{"formula": "HfTiO4", "sg": "P-4m2", "xc": "SCAN", "formation energy [eV per atom]": -3.55, "measured": "HfTiO4 (orthorhombic alpha-PbO2 type, disordered, Pbcn): formation enthalpy -2034 kJ/mol (powder, 298 K, oxide-melt solution calorimetry with tabulated oxide enthalpies)"}
{"formula": "Zn3SiSe", "sg": "P3m1", "xc": "LAK", "remark": "doubtful: it includes the strain energy of another functional's geometry", "formation energy [eV per atom]": 0.00}
{"formula": "S3Cl2", "sg": "P21/c", "xc": "PBE+D3(BJ)", "formation energy [eV per atom]": -0.20}
{"formula": "Nb2ZrMoO8", "sg": "Pmm2", "xc": "PBE", "remark": "doubtful: it includes the strain energy of another functional's geometry", "formation energy [eV per atom]": -2.45}
{"formula": "KLaSn2O6", "sg": "Fm-3m", "xc": "r2SCAN", "formation energy [eV per atom]": -2.28}
{"formula": "LuGe2TaO6", "sg": "Fm-3m", "xc": "MACE-MPA-0 (machine-learned potential)", "formation energy [eV per atom]": -2.11}
{"formula": "W2Mo2Se3Te5", "sg": "Pm", "xc": "PBE+D3(BJ)", "formation energy [eV per atom]": -0.29}
{"formula": "GaAlNP", "sg": "Pmm2", "xc": "revPBE", "remark": "doubtful: it includes the strain energy of another functional's geometry", "formation energy [eV per atom]": -0.47}
{"formula": "NdGa3", "sg": "Pm-3m", "xc": "r2SCAN", "formation energy [eV per atom]": -0.51}
{"formula": "ZnTe", "sg": "Cmcm", "xc": "rSCAN", "remark": "doubtful: it includes the strain energy of another functional's geometry", "formation energy [eV per atom]": -0.19, "measured": "ZnTe (F-43m): formation enthalpy -117.6 kJ/mol"}
{"formula": "TiWMoAl", "sg": "F-43m", "xc": "LDA", "formation energy [eV per atom]": -0.14}
{"formula": "Pt6InAs", "sg": "P4/mmm", "xc": "PBE", "formation energy [eV per atom]": -0.18}
{"formula": "TiSiC2", "sg": "Ima2", "xc": "PBEsol", "formation energy [eV per atom]": -0.06}
{"formula": "YCo2Si2", "sg": "I4/mmm", "xc": "PBEsol", "formation energy [eV per atom]": -0.90}
{"formula": "Sc4AlInN6", "sg": "C2", "xc": "r2SCAN", "formation energy [eV per atom]": -1.61}
{"formula": "C16 Zr2Ni", "xc": "r2SCAN+rVV10", "remark": "doubtful: it includes the strain energy of another functional's geometry", "formation energy [eV per atom]": -0.32, "measured": "formation enthalpy -93.61 kJ/mol (298 K, direct synthesis calorimetry)"}